Calculated properties

With GGA-PBEsol, we obtain for Ag1 Co2 Cu1 (P2/m) (+2.25% equibiaxial strain in (001)) a cell volume per atom of 13 Å3/atom.

With GGA-PBE, we obtain for wurtzite BeS (P63mc) (at p = 20 GPa) a cell volume per atom of 12 Å3/atom.

Calculations on Cs2Sn2Cl3Br3 (P4mm) (+1.6% biaxial strain in the (110) plane) with r²SCAN yield a calculated smallest direct gap of 1.122 eV. When unstrained CsSnCl1.5Br1.5 (alloy, Pm-3m) is measured, the band gap is 2.26 eV (diffuse reflectance).

With GGA-PBEsol, we obtain for Ir2 Pb2 Tl1 (P-3m1) (uniaxial strain ε = +1.2% along [0001]) a N(EF) of 0.336 states/eV per atom, an elastic strain energy of 0.496 meV atom⁻¹ and a stress along the uniaxial loading direction (positive for tension) of 0.684 GPa.

Calculations on NbWC2 (Pmm2) with GGA-PBE yield an enthalpy of formation of -0.2 eV per atom.

With PBE+D3(BJ), we obtain for ordered MoS1.5Te0.5 (P3m1) a cell length a of 3.231 Å, a c of 12.46 Å, a calculated density of 6.125 g/cm^3 and a nearest-neighbor distance averaged over all atoms of 2.458 Å.

With GGA-PBEsol, we obtain for Bi1 Ni2 Sb1 (P-6m2) a cell volume per atom of 18 Å3/atom.

Calculations on a sheet of CdCl2 with GGA-PBEsol yield a conduction band minimum below the vacuum level of 4.0 eV.

With r2SCAN+rVV10, we obtain for Cd2SeTe (R3m) (remark: without LO-TO splitting) a highest-frequency Γ mode without LO–TO splitting of 178 1/cm.

Calculations on Cu4 Ga1 In3 O8 (P2/m) (+3% strain along [100], no Poisson relaxation) with GGA-PBEsol yield a calculated E_gap of 0.3 eV.

Calculations on C5 Hf1 Nb2 Ta2 (Cm) (+1.6% equibiaxial strain in (001)) with GGA-PBEsol yield a longest Nb–X distance (X = first-shell neighbor) of 2.286 Å and an out-of-plane strain normal to (001) of -0.792 %.

Calculations on CaF2-type CoSi2 (+0.8% equibiaxial strain in (110)) with DFT-LDA yield a lowest ω_opt(Γ) (< 0 if imaginary) of 334.4 1/cm.